r²SCAN+rVV10 gives Lu₂In₃P₅ in R3̄m, #166 a volume of 20.8 Å³ per atom. r²SCAN+U gives MoOF in Pmn2₁, #31 a volume of 13.0 Å³ per atom. r²SCAN+U gives Zn₂Ni₂O₅ in C2/m, #12 a volume of 10.0 Å³ per atom. r²SCAN+rVV10 predicts that Bi2SiSe5 in P-1 has a volume of 28.6 Å³ per atom. DFT-r2SCAN gives Na₂NiCoO₄ in P2/m, #10 a volume of 9.5 Å³ per atom. DFT-r2SCAN gives ScAlTiO₅ in P1̄, #2 a volume of 10.4 Å³ per atom. r²SCAN+rVV10 gives ZnSb₂ in Pna2₁, #33 (spin polarisation off) a volume of 30.6 Å³ per atom. DFT-r2SCAN gives ZnGa₂TiO₆ in Cm, #8 a volume of 10.7 Å³ per atom. DFT-r2SCAN gives Rh₅Pt in Cmmm, #65 a volume of 14.0 Å³ per atom. DFT-r2SCAN predicts that Li₄Fe₃CoAs₄ in P4̄2m, #111 has a volume of 15.4 Å³ per atom. DFT-r2SCAN predicts that Au₂RuO₆ in C2/m, #12 has a volume of 14.0 Å³ per atom. r²SCAN+rVV10 gives Nb₃MnP₄ in P6̄m2, #187 a volume of 15.6 Å³ per atom. r²SCAN+rVV10 predicts that AuZn₂Bi in Cm, #8 (spin polarisation off) has a volume of 20.1 Å³ per atom. r²SCAN+rVV10 gives chromium trihydride in R3̄c, #167 a volume of 7.7 Å³ per atom. DFT-r2SCAN gives MoNiIrSi2 in Pnma a volume of 13.2 Å³ per atom. r²SCAN+U+rVV10 gives Co₃O₂(TeO₃) in P1̄, #2 a volume of 11.7 Å³ per atom. DFT-r2SCAN predicts that MnCoGe₂ in Pmn2₁, #31 has a volume of 15.5 Å³ per atom. DFT-r2SCAN gives Hf₂FeAl₃ in P4₃32, #212 a volume of 16.3 Å³ per atom. r²SCAN+rVV10 gives TeS₇ in P2₁/c, #14 a volume of 26.9 Å³ per atom. r²SCAN+U+rVV10 predicts that TiAsO₃ in P2₁/c, #14 has a volume of 12.7 Å³ per atom. r²SCAN+U gives Mo₃ReO₁₂ in P4, #75 (spin polarisation off) a volume of 13.7 Å³ per atom. DFT-r2SCAN gives Sr2Zn2TiN4 in P-1 a volume of 14.9 Å³ per atom. DFT-r2SCAN gives LiBe₄H₅(BH₄)₄ in P4/nmm, #129 a volume of 11.2 Å³ per atom. r²SCAN+rVV10 predicts that CaAlC₂ in P2₁/m, #11 has a volume of 13.3 Å³ per atom. DFT-r2SCAN gives YSc₂Ge in P2₁/m, #11 a volume of 24.4 Å³ per atom. DFT-r2SCAN predicts that NaCaNi2Ti8N12 in Pmma has a volume of 10.7 Å³ per atom. DFT-r2SCAN gives KCaGd2Y3O5Cl6 in Cm a volume of 23.1 Å³ per atom. Measurements on Cd2Mn3O8 (C2/m) find a volume of 11.22 Å³/atom (diffraction). DFT-r2SCAN gives Cd₂Mn₃O₈ in C2/m, #12 a volume of 11.2 Å³ per atom. Experimentally, Ag(BF4)F (P4/n) has a volume of 12.86 Å³/atom (diffraction). DFT-r2SCAN gives Ag(BF₄)F in P4/n, #85 a volume of 12.6 Å³ per atom. DFT-r2SCAN predicts that Fe₁₄CoGe in Cmmm, #65 has a volume of 11.8 Å³ per atom. DFT-r2SCAN gives InW₄O₄ in R3̄m, #166 a volume of 15.7 Å³ per atom. r²SCAN+rVV10 predicts that AlSnTaO₆ in P2₁2₁2, #18 has a volume of 10.6 Å³ per atom.